DFT results

Calculations on Tl3CdBa (I4mm) with DFT (r2SCAN) yield a calculated density of 8.98 g/cm^3, a signed distance to the hull of all other phases (positive above) of 2 meV atom⁻¹, an E_coh of 2.20 eV per atom and a D(E_F) of 0.41 per eV per atom.
Calculations on MgZn3O4 (Cm) with DFT (r2SCAN) yield a calculated density of 5.00 g/cm^3, a signed distance to the hull of all other phases (positive above) of 25 meV atom⁻¹ and an E_coh of 4.13 eV per atom.
Calculations on AgAlTe2 (I-42d) with DFT (r2SCAN) yield a calculated density of 5.27 g/cm^3, a signed distance to the hull of all other phases (positive above) of -49 meV atom⁻¹ and an E_coh of 3.19 eV per atom.
Calculations on Zn2CdMg2Te5 (I-4m2) with r²SCAN+rVV10 yield a calculated density of 4.91 g/cm^3, a signed distance to the hull of all other phases (positive above) of 15 meV atom⁻¹ and an E_coh of 2.80 eV per atom.
With DFT (r2SCAN), we obtain for AlDy3 (P63/mmc) a calculated density of 8.11 g/cm^3, a signed distance to the hull of all other phases (positive above) of 11 meV atom⁻¹ and a D(E_F) of 0.94 per eV per atom.
Calculations on NiCu2 (P-3m1) with DFT (r2SCAN) yield a calculated density of 9.31 g/cm^3, a signed distance to the hull of all other phases (positive above) of 21 meV atom⁻¹, an E_coh of 4.13 eV per atom and a D(E_F) of 0.47 per eV per atom.
Calculations on Al2CoMn (I4/mmm) with DFT (PBEsol) yield a calculated density of 5.78 g/cm^3, a signed distance to the hull of all other phases (positive above) of 100 meV atom⁻¹ and a D(E_F) of 0.70 per eV per atom.
With DFT (r2SCAN), we obtain for CuBa16Ge15Si16 (R3) a calculated density of 4.96 g/cm^3, a signed distance to the hull of all other phases (positive above) of 54 meV atom⁻¹, an E_coh of 4.02 eV per atom and a D(E_F) of 0.16 per eV per atom.
With HSEsol, we obtain for Zn8GeSi7Sb16 (I-4) a calculated density of 5.29 g/cm^3 and a signed distance to the hull of all other phases (positive above) of 37 meV atom⁻¹.
With r²SCAN+rVV10, we obtain for ZrBi2 (Pnnm) a calculated density of 10.50 g/cm^3, a signed distance to the hull of all other phases (positive above) of -29 meV atom⁻¹, an E_coh of 4.08 eV per atom and a D(E_F) of 0.21 per eV per atom.
Experimentally, La2O3 (P-3m1) has a density of 6.51 g/cm³ (hexagonal, X-ray) and a cohesive energy of 7.03 eV per atom (with the zero-point motion left in, extrapolated to 0 K, from enthalpies of formation and atomisation). Calculations on hexagonal lanthanum sesquioxide with DFT (r2SCAN) yield a calculated density of 6.58 g/cm^3 and an E_coh of 6.96 eV per atom.
With r²SCAN+rVV10, we obtain for lanthanum stannate (C2/m) a calculated density of 5.35 g/cm^3, a signed distance to the hull of all other phases (positive above) of 253 meV atom⁻¹ and an E_coh of 5.84 eV per atom.
In experiments on Bi2CdSr (SrZnBi2 type, I4/mmm), the density is 8.35 g/cm³ (single crystal, X-ray density, X-ray diffraction). With r²SCAN+rVV10, we obtain for Bi2CdSr (P4/nmm) a calculated density of 8.28 g/cm^3, an E_coh of 2.69 eV per atom and a D(E_F) of 0.217 per eV per atom.
With DFT (r2SCAN), we obtain for Ni2Sc3 (R-3) a calculated density of 4.65 g/cm^3, a signed distance to the hull of all other phases (positive above) of 36 meV atom⁻¹, an E_coh of 4.63 eV per atom and a D(E_F) of 1.22 per eV per atom.
Calculations on Sb4SiSe8 (F-43m) with r²SCAN+rVV10 yield a calculated density of 5.09 g/cm^3, a signed distance to the hull of all other phases (positive above) of 39 meV atom⁻¹ and an E_coh of 3.19 eV per atom.
Calculations on MnCo2Sn3 (Cmmm) with DFT (r2SCAN) yield a calculated density of 8.19 g/cm^3, a signed distance to the hull of all other phases (positive above) of 83 meV atom⁻¹, an E_coh of 3.75 eV per atom and a D(E_F) of 0.32 per eV per atom.
Calculations on Cr3Zn4P8O28Te (P1) with r²SCAN+U yield a calculated density of 3.91 g/cm^3 and a signed distance to the hull of all other phases (positive above) of 104 meV atom⁻¹.
Calculations on La4C (Pm-3m) with DFT (r2SCAN) yield a calculated density of 6.06 g/cm^3, an E_coh of 4.63 eV per atom and a D(E_F) of 1.084 per eV per atom.
Calculations on CuRh2Mg3 (Cmmm) with r²SCAN+rVV10 yield a calculated density of 6.48 g/cm^3, a signed distance to the hull of all other phases (positive above) of -10 meV atom⁻¹, an E_coh of 3.91 eV per atom and a D(E_F) of 0.19 per eV per atom.
Calculations on TaPd7 (C2/m) with DFT (r2SCAN) yield a calculated density of 12.75 g/cm^3, a signed distance to the hull of all other phases (positive above) of 25 meV atom⁻¹, an E_coh of 4.90 eV per atom and a D(E_F) of 0.54 per eV per atom.
Calculations on ZnBeO2 (I-42d) with DFT (r2SCAN) yield a calculated density of 4.91 g/cm^3, a signed distance to the hull of all other phases (positive above) of 43 meV atom⁻¹ and an E_coh of 4.98 eV per atom.
Calculations on HgCa7Si8Te8O48 (P312) with r²SCANh yield a calculated density of 4.91 g/cm^3 and a signed distance to the hull of all other phases (positive above) of 13 meV atom⁻¹.
With DFT (r2SCAN), we obtain for MoLiN2 (P63/mmc) a calculated density of 5.72 g/cm^3, a signed distance to the hull of all other phases (positive above) of 98 meV atom⁻¹, an E_coh of 4.84 eV per atom and a D(E_F) of 0.54 per eV per atom.
With DFT (r2SCAN), we obtain for Rb2GeS3 (C2/m) a calculated density of 3.03 g/cm^3, a signed distance to the hull of all other phases (positive above) of -29 meV atom⁻¹ and an E_coh of 3.49 eV per atom.